r2SCAN+rVV10 gives Ga2AlN3 in Imm2 a mean atomic volume of 11 A^3/atom.

r2SCAN meta-GGA predicts that SmNiP in P63/mmc has a mean atomic volume of 18 A^3/atom.

r2SCANh predicts that Ba7ScTa16O48 in P-31m has a mean atomic volume of 15 A^3/atom.

r2SCAN meta-GGA predicts that Ba24AuMo7O48 in P-1 has a mean atomic volume of 16 A^3/atom.

Experimentally, BiFeO3 (R3c) has a volume of 12.36 Å³/atom (296 K, diffraction). HSE06 hybrid DFT predicts that orthorhombic BFO has a mean atomic volume of 12 A^3/atom.

r2SCAN+rVV10 gives AgBi4S7 in Cm a mean atomic volume of 24 A^3/atom.

GGA-PBEsol gives Sc6Bi5Te in C2/m a mean atomic volume of 26 A^3/atom.

r2SCAN+U gives LuVO3 in Pnma a mean atomic volume of 11 A^3/atom.

r2SCAN meta-GGA gives TaNbO4 in C2/m a mean atomic volume of 14 A^3/atom.

r2SCAN meta-GGA gives Ag2CdIn2S5 in I-42d a mean atomic volume of 25 A^3/atom.

r2SCAN meta-GGA predicts that Ag2Al3 in Immm has a mean atomic volume of 16 A^3/atom.

r2SCAN+rVV10 predicts that Li4Pd2Sn in R-3m has a mean atomic volume of 16 A^3/atom.

r2SCAN meta-GGA predicts that yttrium oxytelluride in I4/mmm has a mean atomic volume of 19 A^3/atom.

GGA-PBEsol gives LaThCo4 in F-43m a mean atomic volume of 15 A^3/atom.

As measured, CsSbS2 (P21/c) has a volume of 32.64 Å³/atom (diffraction). r2SCAN+rVV10 predicts that CsSbS2 in P2_1/c has a mean atomic volume of 32 A^3/atom.

r2SCAN+rVV10 predicts that Eu2PBr2 in P-3m1 has a mean atomic volume of 30 A^3/atom.

r2SCAN+rVV10 predicts that Sc4ZrO in C2/c has a mean atomic volume of 20 A^3/atom.

r2SCANh gives Ba24Ge7WO40 in I-4m2 a mean atomic volume of 17 A^3/atom.

r2SCAN meta-GGA gives CaCu2O2 in I4_1/amd a mean atomic volume of 13 A^3/atom.

GGA-PBEsol predicts that Ir7Ga in Fm-3m has a mean atomic volume of 14 A^3/atom.

r2SCAN meta-GGA predicts that Ag2CdSiSe2S2 in C2 has a mean atomic volume of 24 A^3/atom.

When MgGeO3 (C2/c) is measured, the volume is 10.88 Å³/atom (293 K, diffraction). r2SCAN+rVV10 gives post-perovskite magnesium metagermanate in Cmcm a mean atomic volume of 9 A^3/atom.

r2SCAN meta-GGA predicts that Hf2Bi in I4/mmm has a mean atomic volume of 24 A^3/atom.

HSE06 hybrid DFT predicts that BaMg2In6O12 in P-6 has a mean atomic volume of 12 A^3/atom.

r2SCAN+rVV10 gives YZr2Ga in Cmcm a mean atomic volume of 23 A^3/atom.

r2SCAN meta-GGA predicts that LaTi2N2 in Immm has a mean atomic volume of 15 A^3/atom.

When Ni (Fm-3m) is measured, the volume is 10.94 Å³/atom (293 K, diffraction). r2SCAN+rVV10 gives nickel (NSP calculation) a mean atomic volume of 10 A^3/atom.

r2SCAN meta-GGA gives CaLa12Ni6 in Im-3 a mean atomic volume of 30 A^3/atom.

r2SCAN meta-GGA gives TmPtGa5 in P4/mmm a mean atomic volume of 18 A^3/atom.

r2SCAN meta-GGA gives ZrTaOs in P4/nmm a mean atomic volume of 18 A^3/atom.

r2SCAN meta-GGA predicts that La4Ti9Si4O30 in C2/m has a mean atomic volume of 12 A^3/atom.

As measured, Sc2(SeO3)3 (P63/m) has a volume of 15.68 Å³/atom (diffraction). r2SCAN meta-GGA gives scandium(III) selenite in P6_3/m a mean atomic volume of 16 A^3/atom.